{"compound": "Hf3CBi2N", "space_group": "R3m, no. 160", "method": "r2SCAN meta-GGA", "D_calc [g cm⁻³]": 12.03, "formation energy with respect to competing phases [meV per atom]": 51, "cohesive energy of the solid [eV per atom]": 6.09, "N(E_F) [per eV per atom]": 0.33}
{"compound": "SrV2O5", "space_group": "Pmmn, no. 59", "system": "(201) face", "method": "r2SCAN meta-GGA", "surface energy [J/m²]": 0.8}
{"compound": "Ba3(O2)4", "space_group": "Cmmm, no. 65", "method": "r²SCAN+rVV10", "formation energy from the elements [eV per atom]": -1.7}
{"compound": "Li2HgCl4", "space_group": "Imma, no. 74", "method": "DD-r²SCANH with spin-orbit coupling", "DD-r2SCANH minimum direct gap minus fundamental gap [eV]": 0.00}
{"compound": "Gd2O3", "space_group": "Ia-3", "method": "an estimate of Ce³⁺'s light (r²SCAN+U ΔSCF and a learned potential's force constants)", "estimated Stokes shift of the Ce³⁺ emission [eV]": 0.52, "est. emission FWHM per band (Ce³⁺ doublet, 300 K) [meV]": 311}
{"compound": "Ti2SnO6", "space_group": "P42/mnm", "method": "HSE06 hybrid DFT", "volume [Å3/atom]": 11}
{"compound": "Gd2Al2Si3O12", "space_group": "I4_1/acd, no. 142", "method": "r2SCAN meta-GGA", "remark": "the magnetic order is undecided", "maximum local moment m_max [Bohr magnetons]": 6.85, "volume magnetization μ_0M [T]": 0.00, "energy by which FM order is favored over the best competing order [meV per magnetic atom]": -0.3}
{"compound": "ThNi3", "space_group": "Pmma, no. 51", "method": "r²SCAN+rVV10", "D_calc [g cm⁻³]": 11.15, "formation energy with respect to competing phases [meV per atom]": 16, "cohesive energy of the solid [eV per atom]": 5.64, "N(E_F) [per eV per atom]": 0.55}
{"compound": "SiP", "space_group": "C2/m", "measured": "SiP (Cmc21): band gap 1.71 eV", "method": "HSE06 hybrid DFT", "calculated band gap E_g [eV]": 2.3}
{"compound": "LiInHf2S6", "space_group": "I4_1/amd, no. 141", "method": "r²SCAN+rVV10", "shear modulus μ [GPa]": 26, "elastic modulus (E) [GPa]": 67}
{"compound": "V4Mn2CoSi", "space_group": "R-3m, no. 166", "system": "(11-20) face", "method": "r2SCAN meta-GGA", "surface energy [J/m²]": 2.1}
{"compound": "α-LiAlO2", "space_group": "R-3m, no. 166", "method": "r²SCAN+rVV10", "shear modulus μ [GPa]": 119, "elastic modulus (E) [GPa]": 286}
{"compound": "Ta5CN4", "space_group": "Amm2, no. 38", "method": "r2SCAN meta-GGA", "calculated band gap E_g [eV]": 0.0}
{"compound": "Nb2Mo4C5", "space_group": "C2/m, no. 12", "system": "(131) face", "method": "r2SCAN meta-GGA", "surface energy [J/m²]": 1.6}
{"compound": "WAlSi", "space_group": "Fdd2, no. 43", "method": "r2SCAN meta-GGA", "D_calc [g cm⁻³]": 9.33, "formation energy with respect to competing phases [meV per atom]": 21, "cohesive energy of the solid [eV per atom]": 5.64, "N(E_F) [per eV per atom]": 0.42}
{"compound": "Fe2VAl", "space_group": "Fm-3m, no. 225", "system": "(331) face, spin-paired calculation", "method": "r2SCAN meta-GGA", "surface energy [J/m²]": 3.6}